Cu2ZnSnS4 [I-4], -1.2% uniaxial strain along [110] by vdW-DF2 -> energy relative to the unstrained cell 0.687 meV/atom, uniaxial stress, positive in tension -0.818 GPa
intermetallic Sc2FeCo3 [R-3m], (0001)-plane biaxial strain: +1.6%, cell clamped out of plane by GGA-PBEsol (remark: doubtful) -> mean in-plane stress, positive in tension 4.141 GPa
titanium molybdenum silicide (Ti3MoSi4) [Pmmm] by HSE -> density of states within about 0.2 eV of the Fermi level 0.345 states/eV per atom
intermetallic In4Pd2GaAl [P-6m2] by r²SCAN -> energy of formation -0.22 eV per atom
intermetallic PdPt4Ni3 [I4/mmm], (110) biaxial strain, ε = +1.5% by PET-OMat-S (machine-learned potential) -> volume 14.1 Å³ per atom
C6H5BrN2 [P-1] by LDA -> theoretical smallest direct gap 1.877 eV
InScN2 [P3m1] by MS2 (remark: doubtful: it includes the strain energy of another functional's geometry) -> energy relative to the P-3m1 order with 50% unlike pairs 11.86 meV/atom
Hf3TiSe5Te3 [P3m1], +2.4% [1-100] uniaxial strain by r2SCAN+D3(BJ) -> volume 26.6 Å³ per atom
intermetallic IrCu2Ni [I4/mmm], (100) biaxial strain, ε = -2.4% by GGA-PBEsol -> volume 11.8 Å³ per atom
ScPtAuAl [F-43m] by GGA-PBEsol -> elastic constant C44 15.38 GPa, Poisson's ratio (Hill average) 0.450, longitudinal speed of sound in a polycrystal 3.840 km/s, transverse speed of sound in a polycrystal 1.155 km/s, elastic Debye temperature 153.9 K
Mg2Hg2S3Te [Pmmm] by GGA-PBEsol -> energy of formation -0.64 eV per atom
As3N5 [C2/c], on the lattice of P3N5 by revPBE0 -> theoretical band gap 5.10 eV
ruthenium aluminum silicide (Ru12AlSi3) [P4/mmm], same cell size and shape as Ni12AlSi3 by GGA-PBEsol -> density of states within about 0.4 eV of the Fermi level 1.049 states/eV per atom
Au4BSi [C2/m] by r2SCAN-L (remark: doubtful: it includes the strain energy of another functional's geometry) -> energy of formation 0.37 eV per atom
Zr3GeO8 [I-42m], pressure: 1.5 GPa by HSE -> mean electron mass 1.21 electron masses
Mg4La4Li3CdIn4 [P-43m] by GGA-PBEsol -> density of states within about 0.4 eV of the Fermi level 0.460 states/eV per atom, shear modulus (Hill average) 24.70 GPa, Young's modulus (Hill average) 62.88 GPa, elastic constant C11 70.34 GPa, elastic constant C12 34.12 GPa, elastic constant C44 30.40 GPa
SrBiFeNbO6 [R3], -2.25% biaxial strain in the (0001) plane by mBEEF -> net moment 0.40 μB per atom
BaZn2Bi2 [I4/mmm], +1% uniaxial strain along [110] by GGA-PBEsol -> density of states within about 0.2 eV of the Fermi level 0.256 states/eV per atom
Pb4SnSeTe4 [I4/mmm] by vdW-DF-cx (remark: doubtful: it includes the strain energy of another functional's geometry) -> energy of formation -0.37 eV per atom
high-pressure clinoenstatite (magnesium metasilicate), (100) biaxial strain, ε = +2% by WC -> mean electron mass 0.41 electron masses
27R-silicon carbide by GFN1-xTB (tight binding) -> hole mass (harmonic mean over directions) 1.049 m_e [observed: SiC (α, hexagonal, P63mc): hole mass = 1 m_e]
intermetallic Zr5MoCu2 [I4/mmm] by r²SCAN -> volume 18.9 Å³ per atom
MgNi4Ga3 [R-3m], at 4 GPa by PET-OMat-S (machine-learned potential) -> volume 12.3 Å³ per atom
intermetallic Y2Pt2In [P4/mbm] by rMS-RPBEl -> volume 22.0 Å³ per atom
COSe [R3m] by AFQMC -> cohesive energy 4.625 eV/atom
intermetallic Sc2AgZn [Pmma], (001) biaxial strain, ε = +1% by GGA-PBEsol -> density of states within about 0.2 eV of the Fermi level 0.881 states/eV per atom, energy relative to the unstrained cell 1.730 meV/atom, mean in-plane stress, positive in tension 1.461 GPa
Sr4La4Sb3As [Amm2] by GGA-PBEsol -> density of states within about 0.4 eV of the Fermi level 0.790 states/eV per atom
iron(II) bromide (FeBr2) [C2/m], same cell size and shape as MnBr2 by HSE -> net moment 0.00 μB per atom [observed: unstrained FeBr2 (P-3m1): saturation moment per atom = 1.416 μB (in a saturating field, 4.2 K, magnetization above the metamagnetic transition at 3.15 T)]
intermetallic Ni3CuInBi [P3m1] by PET-OMat-S (machine-learned potential) -> lowest optical phonon at the zone centre (negative if imaginary) 44.48 cm⁻¹
intermetallic NiAu2AgIn2 [R3m] by PBEsol+DMFT -> largest lasting moment of a d shell in the paramagnet 0.279 μB, largest instantaneous moment of a d shell 1.002 μB, mass enhancement of the quasiparticles 1.620
Ba2AuAg3Ge4 [P-4m2], at 3 GPa by GGA-PBEsol -> theoretical band gap 0.00 eV
intermetallic Sr2Au10AlGa [P-4m2] by MVS (remark: doubtful) -> refractive index at 589 nm 1.904, extinction coefficient at 589 nm 4.046